compound	symmetry	system	experiment	method	remark	result
rhombohedral Al5Co	R-3c	-	-	EAM (force field)	without LO-TO splitting	highest phonon wavenumber at q = 0 (without LO–TO splitting) 388 cm-1
tetragonal Sc2SrSi2	P4mm	-	-	PBE	-	directionally averaged hole effective mass (harmonic mean) 0.833 m_e
orthorhombic ordered Mo0.75W0.25S2	Imm2	+0.5% (010) biaxial strain	-	GFN1-xTB (tight binding)	doubtful: it relaxed to a cell whose proportions differ from the given one's by over 8%	me* 0.81 m_e
orthorhombic chromium sulfur bromide (CrSBr)	Pmmn	under an applied pressure of 6 GPa	-	vdW-DF-cx	-	volume per atom 18.7 A^3/atom
NbBGe2	R3m	-	-	SCAN	-	DOS within ~0.2 eV of EF 0.300 states/eV per atom; average Fermi velocity 7.174 10⁵ m/s
orthorhombic ordered Sn0.2Si0.8C	Imm2	-	-	PET-OMAD-S (machine-learned potential)	-	E_f -0.01 eV atom⁻¹
hexagonal NbSeTe	P-6m2	ordered, space group P-6m2, 30% unlike pairs	-	PBE+D3(BJ)	-	lattice parameter a 3.492 Å; unit-cell parameter c 13.14 Å; crystallographic density Dx 7.165 g/cm3; average distance from each atom to its closest neighbor 2.694 Å
orthorhombic Sn8AuPd	C222	+1.5% (001) biaxial strain	-	PBEsol	doubtful	DOS within ~0.2 eV of EF 0.441 states/eV per atom; strain energy 2.998 meV atom⁻¹
MgCdHg2Te4	Pmm2	+0.75% uniaxial strain along [001]	-	PBE	-	computed E_gap 0.17 eV
L11 CuNi	R-3m	under an applied pressure of 3 GPa	-	PBE	-	volume per atom 11.1 A^3/atom
hexagonal Fe4MnNb	P-6m2	-	-	PBEsol	-	net magnetization 1.37 μB/atom
hexagonal Mn2In2N3Cl3	P-6m2	-	-	PBE+U	-	net magnetization 0.74 μB/atom
orthorhombic Cd2PbS3	Cmmm	-	-	PBEsol	-	E_f -0.28 eV atom⁻¹
cubic aluminium nitride (AlN)	Fm-3m	under an applied pressure of 10 GPa	AlN (wurtzite, P63mc) at ambient pressure: band gap 6.2 eV (298 K)	PBEsol+D3(BJ)	-	computed E_gap 5.04 eV
trigonal ordered ZnS0.5Se0.5	P3m1	+2.25% (0001) biaxial strain	-	MACE-MPA-0 (machine-learned potential)	-	volume per atom 22.7 A^3/atom
Zn2PBr	-	sheet	-	HSE06@PBE	-	computed minimum vertical band gap 1.245 eV
galena (lead sulphide)	Fm-3m	-	band gap 0.41 eV (bulk)	GW (G0W0 from LDA)	-	computed E_gap 0.77 eV
trigonal ordered MoS0.5Se1.5	P3m1	uniaxial strain ∥ [0001]: +3.6%	-	PBE+D3(BJ)	-	lattice parameter a 3.238 Å; unit-cell parameter c 25.99 Å; crystallographic density Dx 6.487 g/cm3; average distance from each atom to its closest neighbor 2.487 Å; d_min(Se–first shell) 2.521 Å; maximum first-shell bond length around selenium 2.531 Å
orthorhombic ZrMoS4	Cmmm	-	-	PBE	-	DOS within ~0.2 eV of EF 0.774 states/eV per atom
Ba2ZrPbO6	P4/mmm	-	-	PBE	-	me* 0.29 m_e
trigonal LuYO3	P3m1	-	-	PBE	-	directionally averaged hole effective mass (harmonic mean) 0.878 m_e
cubic MoBaO3	-	under an applied pressure of 15 GPa	-	r2SCAN	-	DOS within ~0.2 eV of EF 0.342 states/eV per atom
tetragonal VSrSb2	I4/mmm	-	-	PBEsol	-	volume per atom 26.0 A^3/atom
orthorhombic ordered HfSn0.5Si0.5O4	Imm2	-	-	r2SCAN	-	directionally averaged hole effective mass (harmonic mean) 1.914 m_e; E − E(Cmm2 ordering) -8.126 meV atom⁻¹
cerium tritelluride (CeTe3)	-	sheet, biaxial strain ε∥ = +1%	-	PBE	doubtful	net magnetization 0.17 μB/atom
BiMnO3	R3c	-	-	rev-vdW-DF2	-	volume per atom 12.2 A^3/atom
westerveldite (iron monoarsenide)	-	-	volume 13.81 Å³/atom (diffraction)	SevenNet-0 (machine-learned potential)	doubtful: it relaxed to a cell whose proportions differ from the given one's by over 8%	volume per atom 13.4 A^3/atom
PtPdGeSi	Pmn21	+2% uniaxial strain along [001], other dimensions held	-	PBEsol	-	average distance from each atom to its closest neighbor 2.454 Å; d_min(Pd–first shell) 2.485 Å; maximum first-shell bond length around palladium 3.070 Å
orthorhombic VBiAs2Br2	Pmm2	-	-	AM05	doubtful: it includes the strain energy of another functional's geometry	E_f -0.24 eV atom⁻¹
W4Se7Te	P3m1	-1.5% biaxial strain in the (0001) plane	-	PBE+D3(BJ)	-	me* 0.44 m_e
tetragonal ordered Sn0.1Si0.4Ge0.5	I-4m2	uniaxial strain ∥ [110]: -1%	-	PET-MAD-S 1.6 (machine-learned potential)	-	volume per atom 22.7 A^3/atom
Ti6CN5	P2/m	-1.5% uniaxial strain along [010]	-	r2SCAN	-	computed E_gap 0.00 eV